First-principles data

Calculations on Cu2Sb-type AlGeMn ((001) biaxial strain, ε = -0.75%) with PBEsol yield a mean atomic volume of 14.2 Å^3/atom. In the lab, unstrained AlGeMn (P4/nmm) shows a volume of 15.15 Å³/atom (diffraction).